compound	space group	experiment	theory	HSE06-calculated scattering efficiency S of the strongest Raman band above 50 cm⁻¹ [10⁻⁹ per cm and steradian]	total Raman scattering efficiency above 50 cm⁻¹ (HSE06, LO modes excluded) [10⁻⁹ per cm and steradian]	fraction of the total integrated Raman intensity in the strongest peak (HSE06) [%]	frequency of the highest optical mode at Γ calculated with the HSE06 hybrid functional, neglecting LO–TO splitting [1/cm]
Al2O3	C2/c	Al2O3 (corundum, R-3c): highest zone-centre phonon 751 cm⁻¹ (ceramic, Raman backscattering)	HSE06 hybrid DFT	4.2	28.7	15	913